lead tetrafluorostannate (space group P4/mmm) | r2SCAN | mean atomic volume: 16.9 Å³ per atom
minrecordite (CaZn(CO3)2) | an optimally tuned hybrid (PBE-based, with a spin-orbit correction) | offset of the lowest direct gap above the band gap, calculated with the optimally tuned hybrid: 0.93 eV
lutetium oxyfluoride (space group R-3m) | HSE06 | calculated minimum direct band gap: 7.05 eV
AgErSe2 (space group P212121) | r2SCAN | heat of formation: -1.41 eV atom⁻¹
CsLiAs2O6 (space group P1) | r2SCAN | electronic part of the relative permittivity at the r²SCAN level: 2.66
perovskite rubidium manganese trifluoride | PBE | calculated bandgap energy: 2.83 eV
BPO4 (space group P1) | HSE06 | calculated minimum direct band gap: 9.47 eV
Sr2ICl3 (space group R3m) | r2SCAN+rVV10 | heat of formation: -2.65 eV atom⁻¹
Cr7WO12 (space group R-3) | r2SCAN+U | magnetization M: 0.00 μB/atom
La2(CN2)NCl (space group Cmmm) | r2SCAN | ρ_calc: 4.77 g/cc | E_compound − E_competing phases: -96 meV/atom | E_coh per atom: 6.05 eV atom⁻¹
LiCuFe2Se4 (space group Fmm2) | r2SCAN | ρ_calc: 4.54 g/cc | E_coh per atom: 3.68 eV atom⁻¹
Sc3Ni4Al2Si2 (space group Immm) | PBE | mean atomic volume: 15.0 Å³ per atom
WC (space group P63/mmc) | r2SCAN | mean atomic volume: 10.5 Å³ per atom; vs lab value: WC (P-6m2): volume 10.38 Å³/atom (diffraction)
Cs5CuN2 (space group Cmcm) | r2SCAN+rVV10 | magnetization M: 0.00 μB/atom
Rb2AgVS4 (space group Fddd) | r2SCAN+rVV10 | magnetization M: 0.00 μB/atom
TiNbCo (space group Fmmm) | PBE | calculated bandgap energy: 0.00 eV